Calculated properties

| Compound | Symmetry | Case | Theory | Result | measured |
|---|---|---|---|---|---|
| Ruddlesden–Popper Sr₃Co₂O₅Cl₂ | - | +0.75% uniaxial deformation along [110] | PBE+D3(BJ) | mean ε_trans -0.229 % | - |
| BaSrRu2O6 | Imm2 | +2% biaxial strain in the (001) plane | DFT-LDA | degree of spin polarisation around E_F 1.61 %; largest atomic spin magnetic moment 0.676 μB; avg. in-plane stress (+ = tension) 5.775 GPa | - |
| ordered Sn₀.₅Si₀.₅O₂ | Cmmm | +1.5% isotropic strain within the (001) plane | HSE06@PBE | theoretical bandgap energy 3.42 eV | - |
| calcite-type VBO₃ | - | - | MACE-MPA-0 (machine-learned potential) | average volume per atom 9.4 Å3/atom | volume 8.64 Å³/atom (diffraction) |